DFT results

Q: What does r²SCAN+rVV10 give for La3InTe6 (P21212)?
A: The static dielectric constant is 20.5.

Task: estimate the r²SCAN+U, with HSE06's ε∞ result for Na$_2$Cu$_5$Si$_4$O$_{14}$ (P$\bar{1}$, #2).
Answer: static dielectric constant 5.9

Task: estimate the HSE06 result for KBrO4 (I41/a).
Answer: static dielectric constant 6.2

Task: estimate the r2SCAN result for Mg2SnGeP4 (I-4).
Answer: static dielectric constant 10.7

Task: estimate the r²SCAN+U, with HSE06's ε∞ result for Mg$_2$VO$_3$ (P$\bar{3}$m1, #164).
Answer: static dielectric constant 9.4

Task: estimate the r²SCAN+rVV10 result for CuInGeSe$_4$ (I$\bar{4}$, #82).
Answer: static dielectric constant 11.1

Task: estimate the r2SCAN result for Li2TiSiO5 (Pnma).
Answer: static dielectric constant 10.4
Measurements on Li2TiSiO5 (P4/nmm) find a static permittivity of 9.89 (powder, microwave resonance with a network analyser).

Q: What does r2SCAN give for tetragonal AgGaS$_2$?
A: The static dielectric constant is 9.0.
In the lab, AgGaS2 (I-42d) shows a static permittivity of 8.41 (average over crystal directions).